Simulation summary

When LaMn$_{2}$B$_{6}$ (Immm) is calculated with r²SCAN, the shear modulus of elasticity is 177 GPa and the E-modulus is 407 GPa.
When P substituting for Se ($\mathrm{P_{Se}}$) in La$_{2}$MgO$_{2}$Se$_{2}$ (P-4m2) is calculated with the study of a defect (r²SCAN, against HSE06's band edges), the defect formation energy at mid-gap under the most favorable growth conditions is 0.91 eV.
We ran HSE06 with independent particles on Cd$_{2}$SnSe$_{4}$ (I-4) (wavelength: 589) and found that its HSE06 high-frequency dielectric constant in the independent-particle approximation is 6.54.
When CZTS (I-42m) is calculated with r²SCAN+rVV10, the formation enthalpy is -0.58 eV/atom. In the lab, Cu2ZnSnS4 (I-4) shows a formation enthalpy of -0.6058 eV/atom.